DFT results

Ga2Y4O9 [P2_1/c] was studied in r2SCAN with the gap of HSE06, with independent particles, where its largest principal refractive index at 450 nm equals 1.91.
breyite (calcium metasilicate) was studied in BSE on r2SCAN, where its O K-edge XLD equals 2.18 Mb and its E_CBM − E_peak for the first O K-edge XANES peak (BSE) equals 0.3 eV.
Within r2SCAN meta-GGA, ScGeO [P4/nmm] is found to have a G of 26 GPa and a Young's modulus of elasticity of 71 GPa.
Measurements on Ca3WO6 (P21/c) find a volume of 12.91 Å³/atom (diffraction). Within r2SCAN meta-GGA, tricalcium tungstate [P2_1/c] is found to have a V/N of 12.8 Å^3/atom.
Within r2SCAN meta-GGA, the (110) surface of Lu2TiO5 [Ama2] is found to have an E_surf of 1.07 J/m².
wurtz-stannite HgAg2GeS4 [Pmn2_1] was studied in r2SCAN meta-GGA, where its V/N equals 23.1 Å^3/atom.
Within Boltzmann equation in the hybrid HSE06, PdK2As2 [Cmcm] (temperature: 300) is found to have a HSE06-BTE ⟨κ_l⟩ at 300 K of 0.693 W/mK, a smallest eigenvalue of κ_lat (HSE06, phonon BTE, T = 300 K) of 0.61 W/mK, a highest-to-lowest directional ratio of lattice thermal conductivity κ_l at 300 K obtained by solving the BTE with HSE06 of 1.36, a mean relative phonon linewidth at 300 K (BTE, HSE06) of 5.18 % and a HSE06 BTE fraction of phonon thermal conductivity arising from intermode tunneling at 300 K of 14.89 %.
Within Meep, on r2SCAN, Os3ScB2 [P6/mmm] is found to have a wire-grid polarizer extinction ratio at 365 nm of 34.2 dB and a wire grid polarizer transmission (365 nm) of 65 %.
Within HSEsol, In2TeS4 [I4/m] is found to have a V/N of 25.5 Å^3/atom.
Ti2CN [R-3m] was studied in r2SCAN meta-GGA, where its spread of the SC gap Δ(k) over the FS (r2SCAN, incl. any SOC correction) equals 56 %, its r2SCAN London penetration depth λ_L in the clean limit, including any SOC correction equals 38 nm, its intrinsic coherence length ξ_0 (r²SCAN, SOC-corrected where applicable) equals 320 nm, its λ × mean-squared phonon energy from r2SCAN (SOC correction included, if any) equals 1208 meV² and its ω_ln equals 42.9 meV.
Within isotropic Eliashberg theory in r2SCAN, Ti6C3O2 [C2/m] is found to have a superconducting transition temperature from isotropic Eliashberg theory of 0.0 K.
Within r2SCAN+rVV10, HgGeTe [P3m1] is found to have a bulk modulus K of 24 GPa.
As measured, GaAs (zinc-blende, F-43m) has a surface energy of 0.86 J/m² ((110) face). Within r2SCAN meta-GGA, the (311) surface of zinc-blende GaAs [F-43m] is found to have an E_surf of 0.90 J/m².
Within Boltzmann equation in r2SCAN, scheelite-type YAsO4 [I41/a] is found to have a proportion of κ_L due to wave-like phonon tunnelling at 300 K (Boltzmann equation, r2SCAN) of 2.59 %, a κ_L anisotropy (max/min) at 300 K from the r²SCAN phonon BTE of 1.46, a smallest principal value of the lattice thermal conductivity tensor at 300 K from the Boltzmann transport equation with r²SCAN of 8.88 W/mK, a mean phonon Γ/ω at 300 K (r2SCAN BTE) of 1.05 %, a directionally averaged lattice thermal conductivity κ_L at 300 K from the r2SCAN phonon BTE of 11.60 W/mK and an average lattice thermal conductivity at 300 K for a grain size of 20 nm (r2SCAN) of 5.05 W/mK.
ordered Ta0.2Nb0.8C [Immm] was studied in r2SCAN meta-GGA, where its computed bandgap equals 0.00 eV.
Sn3Ti2O10 [Cmm2] was studied in at 0 K, r2SCAN, where its largest component of the clamped Pockels tensor equals 4.93 pm/V, its clamped (n³r/ε)_max with ε along the field equals 0.60 pm/V and its largest product of refractive index cubed and clamped Pockels coefficient equals 56.2 pm/V.
BiCa [P6_3/mmc] was studied in r2SCAN+rVV10, where its bulk modulus K equals 38 GPa.
Zr6RaO13 [P-1] was studied in r2SCANh, where its V/N equals 14.0 Å^3/atom.
Within a photodiode's simulation (drift-diffusion, with HSE06's gap and AMSET on r2SCAN's bands), Zn2BaO3 [Immm] is found to have a photodiode 3 dB bandwidth of 3.95 GHz, an efficiency-bandwidth product of 3.95 GHz, a saturation photocurrent density of 612.3 A/cm² and a QE at 193 nm of 100 %.
Within Boltzmann equation in r2SCAN, marcasite-type iron diphosphide [Pnnm] (temperature: 300) is found to have an average κ_L (r2SCAN, 300 K) of 79.33 W/mK, a smallest principal value of the lattice thermal conductivity tensor at 300 K from the Boltzmann transport equation with r²SCAN of 73.68 W/mK, a κ_L anisotropy (max/min) at 300 K from the r²SCAN phonon BTE of 1.21, a mean phonon Γ/ω at 300 K (r2SCAN BTE) of 0.20 % and a proportion of κ_L due to wave-like phonon tunnelling at 300 K (Boltzmann equation, r2SCAN) of 0.00 %.
Within HSE06 hybrid DFT, InMg2CuSe4 [Cm] (temperature: 300) is found to have a lattice part of the thermal conductivity parallel to c at 300 K (Boltzmann transport theory, HSE06 hybrid DFT) of 2.38 W/mK.
Within strained cells' stresses (r2SCAN+rVV10), indium monosulfide [P6_3/mmc] is found to have a longitudinal modulus used as AMSET input of 55 GPa.
ZnRu3Nb2 [P-3m1] was studied in r2SCAN meta-GGA, where its current spin polarization (I_maj − I_min)/(I_maj + I_min) equals 0.00 %, its smallest unscreened plasma frequency for any polarisation direction equals 2.34 eV, its free-carrier plasma frequency along the direction where it is highest equals 2.45 eV, its electron mean free path–resistivity product λρ_0 equals 43.0 10⁻¹⁶ Ω m², its ρλ along the best axis equals 39.8 10⁻¹⁶ Ω m² and its worst-axis ρλ product equals 44.9 10⁻¹⁶ Ω m².
B2S2O9 [C2] was studied in HSE06+D3, where its formation energy per atom equals -1.72 eV/atom.